compound; symmetry; case; functional; K_0 [GPa]; measured
hexagonal SrFI; P63/mmc, No. 194; -; SevenNet-l3i5 (machine-learned potential); 36; -
orthorhombic Ni3Pt3Fe2; Pmmm, No. 47; -; EAM (force field); 194; -
orthorhombic Nb3TaC4; Pmm2, No. 25; -; MACE-MPA-0 (machine-learned potential); 300; -
Hf3ZrO8; P1; -; MACE-MPA-0 (machine-learned potential); 202; -
CsCl-type AuLi; Pm-3m, No. 221; -; DFT (PBE); 58; -
trigonal Al3N2As; P3m1, No. 156; -; DFT (PBE); 114; -
cubic CuLi3; Pm-3m, No. 221; -; SevenNet-0 (machine-learned potential); 30; -
cubic BAs; F-43m, No. 216; -; DFT (PBE); 133; bulk modulus = 148 GPa (cubic)
orthorhombic AlIn2N3; Immm, No. 71; on the lattice of Sc2AlN3; DFT (PBEsol); 290; -
trigonal Al2AsSb; P3m1, No. 156; -; DFT (PBEsol); 61; -
rhombohedral ZnMgSe2; R3m, No. 160; -; DFT (PBE); 54; -
tetragonal Cu2SSe; P4mm, No. 99; -; rev-vdW-DF2; 37; -
tetragonal Hf3SrBa2O9; P4/mmm, No. 123; -; DFT (PBE); 156; -
CsCl-type AgLa; -; -; revPBE+D3(BJ); 56; bulk modulus = 48.9 GPa (270 K, from measured elastic constants)
Li2S; P63/mmc; -; SevenNet-l3i5 (machine-learned potential); 41; Li2S (Fm-3m): bulk modulus = 41 GPa
YInGa2O6; R3; -; MACE-MPA-0 (machine-learned potential); 161; -
monoclinic AlGa3In2P6; Cm, No. 8; -; GFN1-xTB (tight binding); 71; -
wurtzite ZnO; P63mc; -; DFT (PBE); 129; bulk modulus = 142.4 GPa (wurtzite)
tetragonal Ag2CuCo; P4/mmm, No. 123; -; EAM (force field); 135; -
cubic Ga4N3P; P-43m, No. 215; on the lattice of Al4N3P; PET-OMAD-S (machine-learned potential); 180; -
hexagonal WS3; P6/mmm, No. 191; -; PET-MAD-S 1.6 (machine-learned potential); 84; -
rhombohedral GaInS3; R-3, No. 148; -; MACE-MPA-0 (machine-learned potential); 79; -
GaYN2; Cm; -; PET-OMAD-S (machine-learned potential); 135; -
2H-InAs; -; -; WC; 55; InAs (cubic, F-43m): bulk modulus = 58 GPa
trigonal MoWN2; P3m1, No. 156; -; PET-OMat-S (machine-learned potential); 280; -
orthorhombic BiPbO2Cl; Cmcm, No. 63; -; PET-MAD-S 1.6 (machine-learned potential); 46; BiPbO2Cl (tetragonal Sillen X, I4/mmm): bulk modulus = 56 GPa (powder, 300 K, high-pressure synchrotron XRD)
cubic SnGe; F-43m, No. 216; -; DFT (PBEsol); 52; -
Ni; Fm-3m; -; DFT (PBE); 197; bulk modulus = 188 GPa (fcc, 0 K)
BiSbSeTe2; C2/m; -; PET-OMAD-S+D3(BJ) (machine-learned potential); 45; -
rhombohedral Zn2SSe; R3m, No. 160; -; Stillinger-Weber (force field); 84; -
cubic Ag; Fm-3m, No. 225; -; DFT (PBE); 87; bulk modulus = 100 GPa (fcc)
rhombohedral PtCo3Si4; R3, No. 146; -; MACE-MPA-0 (machine-learned potential); 229; -